Simulation summary

gallium dichloride (Pnna, no. 52)
functional: r2SCAN+rVV10
V/N: 26.3 Å³/atom
lab value: volume = 27.92 Å³/atom (diffraction)

In3RhBa (Pm-3m, no. 221)
functional: DFT-r2SCAN
V/N: 27.7 Å³/atom

Rb2LiAsO4 (Cmc21)
functional: DFT-r2SCAN
V/N: 16.7 Å³/atom
lab value: volume = 16.88 Å³/atom (diffraction)

ordered BaSe0.5S0.5 (R-3m, no. 166)
functional: DFT-r2SCAN
V/N: 34.9 Å³/atom

NaKS (Pnma, no. 62)
functional: r2SCAN+rVV10
V/N: 24.5 Å³/atom

tungsten(VI) dichloride dioxide (Cc, no. 9)
functional: r2SCAN+rVV10
V/N: 20.6 Å³/atom

iron oxychloride (Pmmn, no. 59)
functional: r2SCAN+U+rVV10
V/N: 16.4 Å³/atom
lab value: volume = 16.47 Å³/atom (diffraction)

AlBe4LiN4 (C2/m, no. 12)
functional: DFT-r2SCAN
V/N: 7.0 Å³/atom

Ti4CN6 (Immm, no. 71)
functional: DFT-r2SCAN
V/N: 11.3 Å³/atom

LaCoCu (P-6m2)
functional: DFT-r2SCAN
V/N: 20.3 Å³/atom

C15 Pt2Na
functional: r2SCAN+rVV10
V/N: 17.4 Å³/atom
lab value: volume = 17.45 Å³/atom (diffraction)

TeSeI2 (R3m, no. 160)
functional: optB86b-vdW
V/N: 33.2 Å³/atom

GeO (Pnma)
functional: vdW-DF3-opt2
V/N: 16.0 Å³/atom

In3Ag2PdY3 (P-62m, no. 189)
functional: BEEF-vdW
V/N: 23.5 Å³/atom

CsLiH2 (P4/mmm)
functional: DFT-r2SCAN
V/N: 20.3 Å³/atom

Hf4NS (P-6m2, no. 187)
functional: DFT-r2SCAN
V/N: 17.3 Å³/atom

K3NaMo2O8 (C2/c)
functional: DFT-r2SCAN
V/N: 16.9 Å³/atom
lab value: volume = 17.14 Å³/atom (290 K, diffraction)

CoAc (Cmcm, no. 63), spin-unpolarized
functional: DFT-PBE
V/N: 26.7 Å³/atom

PtLa2CaGe2 (Pnma, no. 62), spin-unpolarized
functional: DFT-r2SCAN
V/N: 26.5 Å³/atom

In2ZnTe2O10 (P4_2/mnm, no. 136)
functional: DFT-r2SCAN
V/N: 11.9 Å³/atom

CsBrF (I4/mmm, no. 139)
functional: DFT-r2SCAN
V/N: 31.1 Å³/atom

Ba2PdH (R-3m)
functional: DFT-PBEsol
V/N: 28.4 Å³/atom

Sm2Al2O6H (Cm, no. 8), spin-unpolarized
functional: DFT-r2SCAN
V/N: 9.8 Å³/atom

CdAgSb2O7 (Imma, no. 74)
functional: DFT-r2SCAN
V/N: 12.4 Å³/atom

Zn3PbLi2Cl12 (P2/m, no. 10)
functional: rev-vdW-DF2
V/N: 24.0 Å³/atom

GdHCl (R-3m, no. 166)
functional: r2SCAN+rVV10
V/N: 19.0 Å³/atom

Ni4YLa (P4/nmm, no. 129)
functional: DFT-r2SCAN
V/N: 17.5 Å³/atom

LiSbTeO6 (R3)
functional: optB86b-vdW
V/N: 11.2 Å³/atom

PtRh2Re (P4mm, no. 99)
functional: DFT-PBEsol
V/N: 14.1 Å³/atom

V2TaB6 (P6/mmm, no. 191)
functional: DFT-r2SCAN
V/N: 8.3 Å³/atom

SrCd2I6 (P-31m)
functional: r2SCAN+rVV10
V/N: 39.3 Å³/atom

UPa3 (Pm-3m, no. 221)
functional: DFT-PBE
V/N: 24.5 Å³/atom